C6H5ClN6 (Pc): theory against experiment

Volume: calculated: r2SCAN+rVV10 10.73 Å³/atom | lab: 11.41 Å³/atom (293 K, diffraction)